DFT results

formula & symmetry & method & result & measured \\
\hline
cubic antiperovskite Mg₃SbN & - & AFQMC on the volume (with the RPA's size correction and r2SCAN's curve) & AFQMC bulk modulus 85.4 GPa; volume from auxiliary-field quantum Monte Carlo 16.36 Å³/atom & - \\
calcium cyanamide (CaCN₂) & No. 166 & AFQMC on the volume (with the RPA's size correction) & AFQMC bulk modulus 72.7 GPa; volume from auxiliary-field quantum Monte Carlo 14.46 Å³/atom; relative AFQMC correction to the equilibrium volume -0.1 % & volume = 14.54 Å³/atom (diffraction) \\
CaAs2O6 & P-31m & AFQMC on the volume (with the RPA's size correction) & AFQMC bulk modulus 124.4 GPa; volume from auxiliary-field quantum Monte Carlo 11.40 Å³/atom; relative AFQMC correction to the equilibrium volume -0.8 % & - \\
BaSr₂O₃ & No. 164 & AFQMC on the volume (with the RPA's size correction) & AFQMC bulk modulus 83.7 GPa; volume from auxiliary-field quantum Monte Carlo 18.38 Å³/atom; relative AFQMC correction to the equilibrium volume -0.5 % & - \\